Simulation summary

Compound; Space group; System; Functional; Remark; Result; measured
weberite-type Sm3NbO7; Cmcm, orthorhombic; -; HSE06; 4f levels left out; "calculated minimum vertical gap between the valence and conduction bands 4.32 eV; calculated band gap with SOC 4.27 eV"; -
ZrSiTe4; Cmc2_1, orthorhombic; -; HSE06; -; "calculated minimum vertical gap between the valence and conduction bands 0.78 eV; calculated band gap with SOC 0.62 eV"; -
Sc3InO6; R3, rhombohedral; -; HSE06; -; calculated minimum vertical gap between the valence and conduction bands 5.67 eV; -
perovskite potassium trifluorozincate; Pm-3m, cubic; -; HSE06; -; "calculated minimum vertical gap between the valence and conduction bands 7.86 eV; crystal density 3.95 g/cc; formation energy with respect to competing phases -17 meV atom⁻¹"; density 4.024 g/cm³ (cubic perovskite, 295 K, X-ray density)
strontium fluorosilicate (SrSiF6); R-3m, rhombohedral; -; HSE06; -; calculated minimum vertical gap between the valence and conduction bands 10.20 eV; -
PSe; Pbcn, orthorhombic; -; HSE06; -; calculated minimum vertical gap between the valence and conduction bands 1.70 eV; -
CaAl2Se2S2; Fddd; no spin; r2SCAN+rVV10; -; calculated minimum vertical gap between the valence and conduction bands 3.51 eV; -
In2Ga3P3S3; Pmm2, orthorhombic; -; HSE06; -; "calculated minimum vertical gap between the valence and conduction bands 2.16 eV; calculated band gap with SOC 2.16 eV; crystal density 4.05 g/cc; formation energy with respect to competing phases 21 meV atom⁻¹"; -
Tl4Mg3F10; I4/mmm, tetragonal; -; HSE06; -; calculated minimum vertical gap between the valence and conduction bands 4.65 eV; -
dysprosium oxymolybdate (Dy2MoO6); C2/c, monoclinic; -; HSE06; 4f levels left out; calculated minimum vertical gap between the valence and conduction bands 3.59 eV; -
terbium aluminium borate (TbAl3(BO3)4); R32, rhombohedral; -; HSE06; 4f levels left out; "calculated minimum vertical gap between the valence and conduction bands 7.48 eV; calculated band gap with SOC 7.41 eV"; -
bismuth orthoborate (BiBO3); P2_1/c, monoclinic; -; HSE06; -; "calculated minimum vertical gap between the valence and conduction bands 4.43 eV; calculated band gap with SOC 3.95 eV"; -
Cu2CdO4; I4_1/a, tetragonal; -; HSE06; -; "calculated minimum vertical gap between the valence and conduction bands 1.75 eV; calculated band gap with SOC 1.75 eV"; -
CuGaTeSe; Cc; -; HSE06; -; "calculated minimum vertical gap between the valence and conduction bands 1.29 eV; calculated band gap with SOC 1.15 eV"; CuGaTeSe (I-42d): band gap 1.5 eV (film, optical transmittance and reflectance), band gap 1.4 eV (film, optical transmittance and reflectance)
Ca4As2Se; I-42d, tetragonal; -; HSE06; -; "calculated minimum vertical gap between the valence and conduction bands 2.38 eV; calculated band gap with SOC 2.29 eV; crystal density 3.62 g/cc; formation energy with respect to competing phases -3 meV atom⁻¹"; -
Ho2O2Se; P-3m1, trigonal; -; HSE06; 4f levels left out; "calculated minimum vertical gap between the valence and conduction bands 3.31 eV; calculated band gap with SOC 2.98 eV"; -
CdGaON; Pca2_1, orthorhombic; -; HSE06; -; "calculated minimum vertical gap between the valence and conduction bands 1.67 eV; calculated band gap with SOC 1.66 eV; crystal density 6.56 g/cc; formation energy with respect to competing phases 114 meV atom⁻¹"; -
ZnAlAsS; Pmn2_1, orthorhombic; -; HSE06; -; "calculated minimum vertical gap between the valence and conduction bands 2.52 eV; crystal density 3.86 g/cc; formation energy with respect to competing phases 2 meV atom⁻¹"; -
LiZnP; F-43m; -; HSE06; -; calculated minimum vertical gap between the valence and conduction bands 2.65 eV; -
ZnInAlO4; Cmcm, orthorhombic; -; HSE06; -; calculated minimum vertical gap between the valence and conduction bands 3.51 eV; -
barium metavanadate (BaV2O6); C222, orthorhombic; -; HSE06; -; "calculated minimum vertical gap between the valence and conduction bands 4.40 eV; calculated band gap with SOC 4.34 eV"; -
CuInSnSe4; I-4, tetragonal; -; HSE06; -; calculated minimum vertical gap between the valence and conduction bands 1.31 eV; -
V2Te2O9; Fdd2; -; HSE06; -; "calculated minimum vertical gap between the valence and conduction bands 3.50 eV; calculated band gap with SOC 3.50 eV"; optical gap 2.0 eV (roughly, from the cutoff near 620 nm, at an unstated temperature, by optical transmission, on a single crystal)
MgIn2SnN4; I-42m, tetragonal; -; r2SCAN; -; calculated minimum vertical gap between the valence and conduction bands 0.67 eV; -